Computed values

r2SCAN meta-GGA run on orthorhombic InGa₄As₂Sb₃ [Imm2] finished: mean atomic volume = 27.5 Å³ per atom
PET-OMat-S (machine-learned potential) run on monoclinic Sn₅GeSi₃C [Cm], -3% biaxial strain in the (001) plane finished: lowest Γ-point phonon frequency excluding acoustic modes (imaginary reported as negative) = 43.65 1/cm
DFT (PBEsol) run on trigonal MgZn₅S₄Se₂ [P3m1] finished: total (electronic + ionic) dielectric constant = 9.0
HSE06 hybrid DFT run on monoclinic K₂SrZn₂S₄ [C2/m] (remark: without LO-TO splitting) finished: highest optical phonon frequency at Γ = 324 1/cm
BEEF-vdW run on Mg3Hg2SSe4 [R3m] (remark: doubtful: the gap is so narrow that the bands may be inverted) finished: electron effective mass m* = 0.06 m0
r2SCAN meta-GGA run on hexagonal ScBr₂I [P6₃/mmc] finished: formation energy = -1.41 eV atom⁻¹
mBEEF run on Mg3Rh3Ge [R-3m] finished: electronic DOS in a window of about ±0.2 eV centered on the Fermi energy = 0.164 states/eV per atom
PET-OMat-S (machine-learned potential) run on tetragonal ZrTi₂TaGe₂ [P4mm] finished: elastic tensor component C44 = 81.13 GPa, Poisson's ratio from the Hill-averaged bulk and shear moduli = 0.302
DFT (PBEsol) run on monoclinic Y₃Ag₄InTe₈ [C2/m] finished: formation energy = -0.55 eV atom⁻¹
r2SCAN meta-GGA run on hexagonal Zr₃RuAl₃Sn₂ [P6̄2m] finished: ρ = 6.561 g/cm3, average nearest-neighbor distance = 2.674 angstrom, lattice parameter a = 7.006 angstrom, lattice parameter c = 4.127 angstrom, average nearest-neighbor distance at the 11-coordinate Zr site = 3.094 angstrom
PET-OMat-S (machine-learned potential) run on isoferroplatinum (FePt₃), +1.6% biaxial strain in the (001) plane (remark: not the ground state) finished: mean atomic volume = 15.1 Å³ per atom; vs expt.: unstrained FePt3 (Pm-3m): volume = 14.42 Å³/atom (diffraction)
HSE06 hybrid DFT run on Mg2Cd2STe3 [Cm], -3.6% biaxial strain in the (001) plane finished: calculated Eg (direct) = 1.962 eV